Computed values

montroydite (HgO), As substitutional on Hg, 1 in 16 by DFT-LDA → theoretical widest gap near the Fermi level 0.691 eV, theoretical gap between filled and empty levels 0.000 eV [observed: undoped HgO (Pnma): band gap = 2.2 eV]
SnSi5C6 (Pmm2) by r2SCAN+SOC → theoretical widest gap near the Fermi level 1.171 eV, theoretical gap between filled and empty levels 1.171 eV
Mg4SnSiO8 (P3m1), neutral vacancy on the O sublattice (site 3 of 4), 42-atom cell by GW (G0W0@r2SCAN) → theoretical widest gap near the Fermi level 4.378 eV, theoretical gap between filled and empty levels 4.378 eV
Cd4SSe3 (Pmn2_1) by HSEsol → theoretical widest gap near the Fermi level 1.547 eV, theoretical gap between filled and empty levels 1.547 eV
rhombohedral LaAlO3 by N12 → theoretical widest gap near the Fermi level 3.754 eV, theoretical gap between filled and empty levels 3.754 eV [observed: band gap = 5.6 eV (perovskite)]
WZ AlAs, neutral vacancy on the As sublattice, 48-atom cell by TPSS → theoretical widest gap near the Fermi level 1.023 eV, theoretical gap between filled and empty levels 0.216 eV [observed: undoped AlAs (phase not stated): band gap = 2.24 eV (4 K)]
columbite TiO2 by HSE → theoretical widest gap near the Fermi level 4.221 eV, theoretical gap between filled and empty levels 4.221 eV [observed: TiO2 (Pbcn): band gap = 3.18 eV (powder, nanostructure, valence-loss EELS and UV-VIS diffuse reflectance)]
hexagonal YGaO3 (P6_3cm), Cd substitutional on Ga, 1 in 6 by HSE → theoretical widest gap near the Fermi level 3.495 eV, theoretical gap between filled and empty levels 1.102 eV, net spin moment of the cell 1 μB, largest spin moment on one atom 0.204 μB
Al8P5Sb3 (Amm2) by M08-SO → theoretical widest gap near the Fermi level 3.015 eV, theoretical gap between filled and empty levels 3.015 eV
Sr2SnO4 (P4_2/ncm) by RS-DDH → theoretical widest gap near the Fermi level 5.566 eV, theoretical gap between filled and empty levels 5.566 eV [observed: Sr2SnO4 (Cmce): optical gap = 4.6 eV (roughly, at an unstated temperature, by optical absorption)]
ZnAlAsSe (R3m) by TASK → theoretical widest gap near the Fermi level 2.930 eV, theoretical gap between filled and empty levels 2.930 eV
hexagonal YInO3 (P6_3cm), Ca substitutional on Y (site 2 of 2), 1 in 6 by HSE → theoretical widest gap near the Fermi level 3.172 eV, theoretical gap between filled and empty levels 0.000 eV, net spin moment of the cell 1 μB, largest spin moment on one atom 0.104 μB [observed: undoped YInO3 (P63cm): band gap = 3.8 eV (powder, diffuse reflectance edge)]